Experiment gives SiC (4H, P63mc) at ambient pressure a band gap of 3.2 eV (298 K). When trigonal SiC [P3m1] (at 2.5 gigapascals) is calculated with GFN1-xTB (tight binding), the calculated band gap is 2.23 eV.

When B1 ScSe is calculated with PET-OMAD-S (machine-learned potential), the compression modulus is 96 GPa.

When LiYSe2 [R-3m] is calculated with r2SCAN+rVV10, the directionally averaged hole effective mass (harmonic mean) is 0.675 m₀.

We ran LDA on tetragonal AlB2N2P [I-4m2] ((001) biaxial strain, ε = -1.2%) and found that its electron effective mass m* is 0.32 m₀.

As measured, unstrained GeTe (R3m) has a bulk modulus of 35 GPa (synchrotron powder XRD in a diamond anvil cell). We ran GGA-PBEsol on alpha-GeTe [R3m] ((0001) biaxial strain, ε = -1%) and found that its compression modulus is 46 GPa.

We ran r²SCAN on CaNiBN [P4/nmm] and found that its formation energy from the elements is -0.98 eV per atom.

We ran r²SCAN on tetragonal MoAg [P4/nmm] and found that its density of electronic states g(E) within roughly 0.2 eV on either side of the Fermi level is 0.751 states/eV per atom, its average Fermi velocity is 4.306 10⁵ m/s, its orientationally averaged unscreened plasma frequency is 5.543 eV, its ħω_p,ab is 5.641 eV, its Drude ħω_p (c-axis component) is 5.341 eV and its direction-averaged resistivity scaling figure of merit (ρ0λ) is 9.288 10⁻¹⁶ Ω m².

We ran GGA-PBEsol on tetragonal CuAgAl2S4 [I-4] and found that its formation energy from the elements is -0.79 eV per atom.

We ran GGA-PBEsol on Al2AsSb [P-4m2] (-1% biaxial strain in the (001) plane) and found that its polycrystalline shear wave velocity is 2.877 km s⁻¹ and its elastic-constant Debye temperature TD is 323.6 K.

When HfNbC2 [P4/mmm] is calculated with GGA-PBEsol, the shear modulus (VRH average) is 210.9 GPa, the E_VRH is 508.4 GPa, the maximum phonon frequency at Γ (simulation cell) is 634.8 cm^-1, the ν_VRH is 0.205, the longitudinal acoustic velocity (polycrystalline average) is 7.324 km s⁻¹ and the polycrystalline shear wave velocity is 4.460 km s⁻¹.

When tetragonal BeSO4 [I-4] ((001) biaxial strain, ε = +2%) is calculated with mBJ, the calculated lowest direct band-gap energy E_dir is 10.29 eV.

When tetragonal MgCd2Te3 [I-4m2] is calculated with PBE+D3(BJ), the directionally averaged hole effective mass (harmonic mean) is 0.248 m₀.

We ran GGA-PBE on hexagonal Ti2CS [P6_3/mmc] (remark: doubtful: it includes the strain energy of another functional's geometry) and found that its formation energy from the elements is -1.30 eV per atom.

We ran LDA on TiAl3 [P4/mmm] (remark: doubtful) and found that its average Fermi velocity is 3.757 10⁵ m/s.

Experimentally, AlN (P63mc) has a volume of 10.43 Å³/atom (diffraction). We ran GGA-PBEsol on wurtzite AlN [P6_3mc] and found that its volume per atom is 10.5 A^3/atom.

We ran r²SCAN on hexagonal ZrAl2 [P6/mmm] and found that its volume per atom is 17.9 A^3/atom.